DFT results

calcium iridium oxide Ca5Ir3O12 [P-62m], hafnium substituting for iridium (Hf_{Ir}), 1 in 6 by DFT-r2SCAN => lattice parameter a 9.440 Å, unit-cell parameter c 3.212 Å, ⟨dNN⟩ (dopant site, 6-fold coordination) 2.085 Å, relative change in volume per atom 0.976 %
NiAl2 intermetallic [Immm] by DFT-PBEsol => lattice parameter a 3.108 Å, lattice constant b 3.181 Å, unit-cell parameter c 7.973 Å, density 4.747 g/cm³, average nearest-neighbor distance 2.527 Å, minimum distance between any two atoms 2.513 Å
Heusler VCo2Ga by DFT-PBEsol => lattice parameter a 5.684 Å; vs observed: a = 5.786 Å (298 K)
Ge2 Si2 Ta1 Ti3 [Pmm2], molybdenum substituting for tantalum (Mo_{Ta}), 1 in 4 by DFT-r2SCAN => lattice parameter a 3.616 Å, lattice constant b 4.546 Å, unit-cell parameter c 7.489 Å, ⟨dNN⟩ (dopant site, 12-fold coordination) 2.802 Å, relative change in volume per atom -0.576 %
Al9 Ga14 In1 N15 P9 [P31m] by DFT-r2SCAN => lattice parameter a 5.909 Å, unit-cell parameter c 22.69 Å
CsLaCdTe3 [Cmcm], S substituting for Te (4-fold site), 1 in 18 by DFT-r2SCAN => lattice parameter a 4.683 Å, lattice constant b 16.97 Å, unit-cell parameter c 12.18 Å, ⟨dNN⟩ (dopant site, 4-fold coordination) 2.829 Å, relative change in volume per atom -1.830 %
strontium phosphide SrP3 [C2/m] by DFT-r2SCAN => lattice parameter a 9.192 Å, lattice constant b 7.337 Å, unit-cell parameter c 5.750 Å, density 3.368 g/cm³, average nearest-neighbor distance 2.399 Å, ∠(a, c) of the conventional cell 113.3 deg; vs observed: a = 9.199 Å (quoted crystal data, on the paper's own axes)
S2 Sc6 Se3 Si1 [C2/m], bismuth substituting for scandium (Bi_{Sc}) (site 2 of 2), 1 in 18 by DFT-r2SCAN => lattice parameter a 6.660 Å, lattice constant b 11.50 Å, unit-cell parameter c 6.705 Å, relative change in volume per atom 3.260 %
bismuth selenide BiSe2 [C2/m] by HSE06+D3 => lattice parameter a 16.67 Å, lattice constant b 4.159 Å, unit-cell parameter c 12.18 Å, density 7.281 g/cm³, average nearest-neighbor distance 2.585 Å, ∠(a, c) of the conventional cell 127.6 deg
niobium sulfide Nb3S4 [P6_3/m], silver substituting for niobium (Ag_{Nb}), 1 in 12 by DFT-r2SCAN => lattice parameter a 9.675 Å, unit-cell parameter c 3.439 Å, ⟨dNN⟩ (dopant site, 8-fold coordination) 2.768 Å, relative change in volume per atom 2.401 %
hafnium molybdenum antimonide HfMoSb [I4/mmm], rhenium substituting for molybdenum (Re_{Mo}), 25% Re by DFT-r2SCAN => lattice parameter a 4.367 Å, unit-cell parameter c 13.17 Å, ⟨dNN⟩ (dopant site, 12-fold coordination) 2.901 Å, relative change in volume per atom -0.803 %
In4 Sb3 Se1 [I-42m], bismuth substituting for antimony (Bi_{Sb}) (site 2 of 2), 1 in 12 by DFT-r2SCAN => lattice parameter a 6.584 Å, unit-cell parameter c 13.03 Å, ⟨dNN⟩ (dopant site, 4-fold coordination) 2.908 Å, relative change in volume per atom 0.573 %
Ba5 F2 N4 Nb1 [Amm2] by DFT-r2SCAN => lattice parameter a 7.936 Å, lattice constant b 10.39 Å, unit-cell parameter c 6.358 Å
calcium aluminum nitride Ca4Al2N [I4_1/amd] by DFT-r2SCAN => lattice parameter a 4.829 Å, unit-cell parameter c 28.69 Å, density 2.266 g/cm³, average nearest-neighbor distance 2.546 Å, minimum distance between any two atoms 2.349 Å
Al1 Cu1 S1 Te1 [Cc], bismuth substituting for tellurium (Bi_{Te}), 1 in 8 by DFT-r2SCAN => lattice parameter a 8.030 Å, lattice constant b 8.030 Å, unit-cell parameter c 6.812 Å, ⟨dNN⟩ (dopant site, 4-fold coordination) 2.672 Å, relative change in volume per atom 0.685 %
Ge3 Si5 Sn4 [Pm], magnesium substituting for tin (Mg_{Sn}) (next to 2 Si and 2 Sn), 1 in 8 by DFT-r2SCAN (remark: doubtful: the k-mesh, or the interpolation on it, may be too coarse) => lattice parameter a 7.176 Å, ⟨dNN⟩ (dopant site, 4-fold coordination) 2.655 Å, relative change in volume per atom -1.315 %